First-principles data

crystal & space group & system & measured & theory & remark & result \\
\hline
trigonal AlAgBaF6 & P312 & at 1.5 GPa & - & HSE & - & calculated Eg 5.10 eV \\
monoclinic PtSrP6 & C2/m & - & - & HSE & - & calculated smallest direct gap 1.288 eV \\
rhombohedral ErCsO2 & R-3m & - & - & GGA-PBEsol & - & lowest zone-center optical phonon frequency (negative if imaginary) 47.94 cm^-1 \\
trigonal W3NbS5Te3 & P3m1 & (0001) plane strained biaxially by +3% & - & HSE06+D3(BJ) & - & calculated Eg 0.00 eV \\
monoclinic CuCo2Zr2 & C2/c & - & - & r²SCAN & - & calculated Eg 0.00 eV \\
orthorhombic ordered Ta1.5Nb1.5W & Imm2 & - & - & r²SCAN & - & d_max from Ta to its first coordination shell 3.343 Å \\
tetragonal MnTbSb2 & P4/nmm & (001) plane strained biaxially by +1.2% & - & r²SCAN & doubtful: the cells may be in different spin or electronic states, so their differences needn't come from the stated change & strain-induced change in total energy -35.46 meV atom⁻¹ \\
monoclinic C18H12 & C2/c & - & optical gap = 3.3 eV (20 K, transmission EELS) & HSE06+D3 & - & calculated smallest direct gap 3.296 eV; hole eff. mass (directional harmonic avg.) 1.886 mₑ \\